Computed values

* Na3AsS4 in I-43m, (001) surface plane, 14.0 Å thick layer: DFT (PBEsol) electron affinity 4.32 eV
* alpha-Bi2Se3, 2D sheet, layer count 2: PBE+D3(BJ) electron affinity 5.08 eV
* galena (PbS), (001) surface plane, 9.0 Å thick layer: HSEsol electron affinity 3.44 eV [measured: PbS (Fm-3m): electron affinity = 4.6 eV (300 K)]
* lead tin oxide (PbSnO2) in Pmma, 2D sheet, 1L: revTPSS electron affinity 2.03 eV
* calcium bromide (CaBr2), 2D sheet: DFT (PBE) electron affinity 2.58 eV
* ordered Mg0.25Cd0.75O in Amm2, (010) surface plane, 13.0 Å thick layer: r2SCAN+D3(BJ) electron affinity 4.86 eV
* ordered Ga0.2Al0.8P in R3m, (11-20) surface plane, 7.8 Å thick layer: HSE06 hybrid DFT electron affinity 4.06 eV
* CsSbF6 in R-3, (11-20) surface, 11.3 Å film: r2SCAN meta-GGA electron affinity 3.76 eV
* Na4SbVAs4 in I222, (010) surface, 7.0 Å film: DFT (PBE) electron affinity 3.46 eV
* PbSnSSe in R3m, (11-20) surface, 8.5 Å film: r2SCAN+rVV10 electron affinity 3.40 eV
* ordered PtS0.5Se1.5, 2D sheet: DFT-LDA (remark: doubtful) electron affinity 4.84 eV
* rutile MnF2, (001) surface plane, 8.3 Å thick layer: PBEsol+U (remark: not the ground state) electron affinity 2.42 eV
* Sb2SeTe2, neutral Te vacancy (V_{Te}) in a sheet, 35-site supercell: HSEsol electron affinity 4.23 eV
* AlSb in F-43m, (110) surface, 19.5 Å film: r2SCAN meta-GGA electron affinity 4.22 eV [measured: electron affinity = 3.6 eV ((110) face, photoelectric threshold minus the band gap)]
* CuPt-ordered Ga2PAs in R3m, (11-20) surface, 8.0 Å film: r2SCAN meta-GGA electron affinity 4.11 eV
* Si3GeSn2 in I-4m2, (100) surface, 4.1 Å film, hydrogen-capped: PBE0@PBE electron affinity 2.78 eV
* ordered Cd0.5Hg0.5S in R3m, (11-20) surface plane, 8.3 Å thick layer: HSE06@PBE electron affinity 4.39 eV
* beta-Si3N4 in P63/m, (0001) surface, 7.3 Å film: PBE0@PBE electron affinity 3.12 eV [measured: Si3N4 (amorphous): electron affinity = 2.1 eV]
* ordered Sn0.5Ge0.5Se0.75S0.25, 2D sheet: rev-vdW-DF2 (remark: doubtful) electron affinity 4.01 eV
* Cd2SnO4 in Pbam, (010) surface, 14.9 Å film: HSE06@PBE electron affinity 5.22 eV
* ZrSSe in P3m1, 2D sheet, 1L: PBE+D3(BJ) electron affinity 5.15 eV
* hafnium sulfide (HfS2), 2D sheet: DFT (PBEsol) electron affinity 5.27 eV
* Pb2SSe in C2/m, (010) surface, 4.2 Å film: DFT (PBEsol) electron affinity 3.05 eV
* bismuth sulfide (Bi2S3) in R-3m, 2D sheet, layer count 3: r2SCAN+D3(BJ) electron affinity 5.25 eV
* ordered Ge0.5Si0.5O2 in Pmn21, (100) surface plane, 8.4 Å thick layer: DFT (PBEsol) electron affinity 5.82 eV
* cadmium mercury sulfide (CdHg2S3) in P3m1, (11-20) surface plane, 4.2 Å thick layer: DFT (PBEsol) electron affinity 4.21 eV
* GaAlPSb in P3m1, (11-20) surface, 8.3 Å film: HSE06 hybrid DFT electron affinity 3.61 eV
* yttrium scandium indium nitride (YScInN3) in P3m1, (11-20) surface plane, 8.4 Å thick layer: r2SCAN meta-GGA electron affinity 2.57 eV
* wurtzite GaP in P63mc, (10-10) surface, 13.3 Å film: HSE06@PBE electron affinity 3.61 eV [measured: GaP (cubic, F-43m): electron affinity = 4 eV]
* monoclinic InSe, 2D sheet, layer count 4: HSE06@PBE electron affinity 3.95 eV [measured: InSe (layered, R3m): electron affinity = 4.45 eV (few layers)]
* GeSi5 in I-4m2, (100) surface plane, slab thickness 7.7 Å, H-passivated: DFT (PBE) electron affinity 3.35 eV
* SnS in Pnma, (010) surface, 10.0 Å film: MS2 electron affinity 4.24 eV [measured: SnS (Pnma): electron affinity = 3.65 eV (single crystal, 300 K, XPS and IPES)]